{"compound": "chalcopyrite magnesium silicon arsenide", "space_group": "I-42d, no. 122", "lab value": "band gap 1.83 eV", "method": "r2SCAN-L", "computed largest E_g near the Fermi energy [eV]": 1.480, "computed occupied-unoccupied gap [eV]": 1.480}
{"compound": "Pt2CuAl3", "space_group": "P-4m2, no. 115", "system": "Sn_Al (next to 4 Pt), substitution level 1/12", "method": "GGA-PBEsol", "ΔE_sub [eV]": 0.82}
{"compound": "Fe2PtNi", "space_group": "I4/mmm, no. 139", "system": "Zn_Fe, substitution level 1/16", "method": "HSE", "remark": "doubtful: the cells may be in different spin or electronic states, so their differences needn't come from the stated change", "mean density of states in a window of roughly ±0.4 eV centred on E_F [states/eV per atom]": 0.266, "DOS spin polarization near E_F [%]": -32.14, "maximum spin magnetic moment on a single atom [μ_B]": 3.428}
{"compound": "AuAg2Sn4(001) slab", "space_group": "C2/m, no. 12", "system": "d_slab = 5.5 Å", "method": "GGA-PBEsol", "γ_surf [J/m²]": 0.57}
{"compound": "WTi2IrO8", "space_group": "Cmm2, no. 35", "method": "HSE", "formation enthalpy [eV atom⁻¹]": -2.28}
{"compound": "Zn2WCu12", "space_group": "C2/m, no. 12", "method": "PET-OMat-S (machine-learned potential)", "polycrystalline transverse sound velocity [km s⁻¹]": 1.997, "Debye temperature (elastic) [K]": 288.6}
{"compound": "PdAu2Sn6", "system": "slab model of the (100) surface, ~10 Å thick, indexed on the ordered crystal's axes, outermost Sn replaced by Ge", "method": "HSE", "computed electronic band gap [eV]": 0.00}
{"compound": "MnRu3In4Sn4", "space_group": "P4, no. 75", "method": "MACE-MPA-0 (machine-learned potential)", "volume [Å³ per atom]": 20.6}
{"compound": "Ag2CdSiSeTe3", "space_group": "Cm", "system": "(010) surface, 17.5 Å film", "method": "HSE", "ionization potential [eV]": 5.71}
{"compound": "Pd3NiSe6", "space_group": "R3", "system": "S substituting for Se (site 1 of 2), 1 in 24", "method": "r2SCAN+rVV10", "ΔE_sub [eV]": -0.05}
{"compound": "NiBi2O6", "space_group": "P42/mnm, no. 136", "method": "r²SCAN", "remark": "doubtful", "volume [Å³ per atom]": 12.5}
{"compound": "Ir4Zn3Si", "space_group": "I4/mmm, no. 139", "system": "In_Zn (14-fold site), substitution level 1/12", "method": "SOGGA", "mean density of states in a window of roughly ±0.4 eV centred on E_F [states/eV per atom]": 0.286}
{"compound": "YCr2CoC", "space_group": "P4/mmm, no. 123", "method": "HSE", "remark": "doubtful: it relaxed to a cell whose proportions differ from the given one's by over 8%", "mean density of states in a window of roughly ±0.4 eV centred on E_F [states/eV per atom]": 0.246, "DOS spin polarization near E_F [%]": -11.78, "maximum spin magnetic moment on a single atom [μ_B]": 2.851}
{"compound": "Ba3Au2In7", "space_group": "R-3m", "method": "SevenNet-0 (machine-learned potential)", "formation enthalpy [eV atom⁻¹]": -0.48}
{"compound": "Ta5Nb4Ru", "space_group": "P4/mmm, no. 123", "method": "r²SCAN", "formation enthalpy [eV atom⁻¹]": -0.11}
{"compound": "Ti2RuRh(110) slab", "space_group": "Fm-3m, no. 225", "system": "d_slab = 6.5 Å", "method": "HSE", "computed electronic band gap [eV]": 0.00}
{"compound": "FeNiZn2", "space_group": "P4/mmm, no. 123", "method": "GGA-PBEsol", "speed of sound (longitudinal, polycrystalline) [km s⁻¹]": 5.444, "polycrystalline transverse sound velocity [km s⁻¹]": 2.852, "Debye temperature (elastic) [K]": 417.6}
{"compound": "CrSeI", "space_group": "Pmmn", "system": "sheet, 2 layers", "method": "HSE", "maximum spin magnetic moment on a single atom [μ_B]": 3.137}
{"compound": "perovskite LaNiO3", "space_group": "R-3c, no. 167", "system": "Hf_La, substitution level 1/8", "method": "SOGGA", "remark": "doubtful: it includes the strain energy of another functional's geometry", "ΔE_sub [eV]": 0.49}
{"compound": "Nb2VWC3", "space_group": "R3m, no. 160", "system": "Nb_W[0], cell size N_atoms = 28", "method": "r²SCAN", "mean radial displacement of the defect's first coordination shell (positive outward) [Å]": 0.027, "greatest distance moved by any host atom [Å]": 0.041}
{"compound": "Fr3LuF6", "space_group": "I4/m", "system": "neutral Fr vacancy (6-fold site), 30-atom cell", "method": "r²SCAN", "total magnetic moment per cell [μ_B]": 1, "maximum spin magnetic moment on a single atom [μ_B]": 0.127}
{"compound": "BaIrGa2(10-10) slab", "space_group": "P63/mmc, no. 194", "system": "d_slab = 11.1 Å", "method": "HSE", "remark": "doubtful: it includes the strain energy of another functional's geometry", "γ_surf [J/m²]": 0.97}
{"compound": "Ti4GaC2S", "space_group": "P-6m2", "system": "(11-20) surface, 6.2 Å film", "method": "GGA-PBEsol", "γ_surf [J/m²]": 2.52}
{"compound": "CoPtCu2", "space_group": "P4mm, no. 99", "method": "MACE-MPA-0 (machine-learned potential)", "remark": "without LO-TO splitting", "maximum zone-center phonon frequency (no LO-TO splitting) [cm^-1]": 227}
{"compound": "MgYAl4(100) slab", "space_group": "Immm, no. 71", "system": "d_slab = 4.5 Å", "method": "HSE", "electron work function [eV]": 4.15}
{"compound": "PbCO2Cl", "space_group": "C2/m", "system": "(110) surface, 4.1 Å film", "method": "GGA-PBEsol", "ionization potential [eV]": 6.76}
{"compound": "titanium disulfide", "space_group": "I41/amd, no. 141", "system": "Fe_Ti, substitution level 1/8", "method": "DFT-LDA", "remark": "doubtful: the moment doesn't fit the electron count, so bands are partly filled on this k-mesh", "total magnetic moment per cell [μ_B]": 1.736, "maximum spin magnetic moment on a single atom [μ_B]": 1.399}
{"compound": "HfZrN2", "space_group": "P-6m2", "system": "(11-20) surface, 4.7 Å film", "method": "optB88-vdW", "mean density of states in a window of roughly ±0.2 eV centred on E_F [states/eV per atom]": 0.658}
{"compound": "Sn5SiN8", "space_group": "Pm, no. 6", "method": "HSE", "computed electronic band gap [eV]": 1.89}
{"compound": "C40 CrSi2", "space_group": "P6222", "lab value": "band gap 0.35 eV (C40, thermal gap, resistivity and Hall effect)", "method": "B1WC", "computed largest E_g near the Fermi energy [eV]": 1.403, "computed occupied-unoccupied gap [eV]": 1.403}
{"compound": "CdIn4Sb4S(11-20) slab", "space_group": "R3m, no. 160", "system": "d_slab = 9.1 Å", "method": "HSEsol", "computed lowest direct bandgap [eV]": 1.425}
{"compound": "MgRuNiAl", "space_group": "F-43m", "system": "(110) surface, 4.2 Å film", "method": "r2SCAN+rVV10", "electron work function [eV]": 4.02}